Calculated properties

With PET-OMat-S (machine-learned potential), we obtain for AuLiBa2As2 (space group P-6m2) (+2% biaxial strain in the (10-10) plane, other dimensions held) (remark: without LO-TO splitting) a top zone-centre optical mode of 317 cm^-1.
Calculations on Al5Zn3 (space group R-3m) with MACE-MPA-0 (machine-learned potential) (remark: without LO-TO splitting) yield a top zone-centre optical mode of 285 cm^-1.
With r2SCAN meta-GGA, we obtain for AlGa5As6 (space group C222) (remark: without LO-TO splitting) a top zone-centre optical mode of 364 cm^-1.
With DFT (PBEsol), we obtain for AuScTe2 (space group R-3m) (remark: without LO-TO splitting) a top zone-centre optical mode of 251 cm^-1.
Calculations on Y2SbTe (space group R3m) with PET-MAD-S 1.6 (machine-learned potential) (remark: without LO-TO splitting) yield a top zone-centre optical mode of 172 cm^-1.
With MACE-MPA-0 (machine-learned potential), we obtain for Cd4K2RbCsAs4 (space group C2/m) (+2.4% uniaxial strain along [001], other dimensions held) (remark: without LO-TO splitting) a top zone-centre optical mode of 179 cm^-1.
Calculations on ZnNiPdCa2 (space group Imm2) (at 10 GPa) with PET-MAD-S 1.6 (machine-learned potential) (remark: without LO-TO splitting) yield a top zone-centre optical mode of 265 cm^-1.
With optPBE-vdW, we obtain for tetradymite-type Sb2SeTe2 (+2.25% shear strain between [1-100] and [0001]) (remark: without LO-TO splitting) a top zone-centre optical mode of 173 cm^-1. In the lab, unstrained Sb2SeTe2 (rhombohedral tetradymite-type, R-3m) shows a highest zone-centre phonon of 168 cm⁻¹ (300 K, polarised micro-Raman).
Calculations on Ni2ZnCa2 (space group Immm) (+0.8% biaxial strain in the (100) plane) with HSEsol (remark: without LO-TO splitting) yield a top zone-centre optical mode of 215 cm^-1.
Calculations on Zn2LiNaK2O4 (space group Cm) (on the lattice of Rb2NaLiZn2O4) with DFT (PBEsol) (remark: without LO-TO splitting) yield a top zone-centre optical mode of 587 cm^-1.
Calculations on Zr2Ta2SiGe (space group Imma) (+2% biaxial strain in the (001) plane) with DFT (PBEsol) (remark: without LO-TO splitting) yield a top zone-centre optical mode of 343 cm^-1.
With GFN1-xTB (tight binding), we obtain for CuAg3Cl4 (space group I-42m) (+3.6% biaxial strain in the (100) plane, other dimensions held) (remark: without LO-TO splitting) a top zone-centre optical mode of 224 cm^-1.
With HSE06 hybrid DFT, we obtain for β1-Cu3Al (space group Fm-3m) (-0.75% uniaxial strain along [111]) (remark: without LO-TO splitting) a top zone-centre optical mode of 290 cm^-1.
With r2SCAN meta-GGA, we obtain for Mg2GeSe4 (space group Fd-3m) (remark: without LO-TO splitting) a top zone-centre optical mode of 317 cm^-1.
With DFT (PBEsol), we obtain for ordered W0.8Mo0.2 (space group Fmmm) (+0.8% uniaxial strain along [010]) (remark: without LO-TO splitting) a top zone-centre optical mode of 241 cm^-1.
Calculations on CuAg2Mo2 (space group I4mm) with PET-OMat-S (machine-learned potential) (remark: without LO-TO splitting) yield a top zone-centre optical mode of 211 cm^-1.
With SevenNet-0 (machine-learned potential), we obtain for In4YSr (space group I-4m2) (remark: without LO-TO splitting) a top zone-centre optical mode of 164 cm^-1.
With DFT (PBEsol), we obtain for AuPtCa2N (space group P4/mmm) (remark: without LO-TO splitting) a top zone-centre optical mode of 821 cm^-1.
Calculations on Ag3SbO4 (space group P-43n) (-2% uniaxial strain along [110]) with r2SCAN meta-GGA (remark: without LO-TO splitting) yield a top zone-centre optical mode of 681 cm^-1.
With PBE0, we obtain for GdNbO4 (space group I41/amd) (remark: without LO-TO splitting) a top zone-centre optical mode of 917 cm^-1.
Calculations on white P (space group P-1) (at 1.5 GPa) with r2SCAN+D3(BJ) (remark: without LO-TO splitting) yield a top zone-centre optical mode of 623 cm^-1. Experimentally, P (orthorhombic A17 black phosphorus, Cmce) at ambient pressure has a highest zone-centre phonon of 467 cm⁻¹ (Raman).
With HISS, we obtain for AgPd5Te (space group P4/mmm) (remark: without LO-TO splitting) a top zone-centre optical mode of 216 cm^-1.
With DFT (PBEsol), we obtain for PdCu4Bi (space group F-43m) (on the lattice of PdCu4Sb) (remark: without LO-TO splitting) a top zone-centre optical mode of 334 cm^-1.
With HSE06 hybrid DFT, we obtain for Au6Nb2Ta (space group R-3m) (remark: without LO-TO splitting) a top zone-centre optical mode of 183 cm^-1.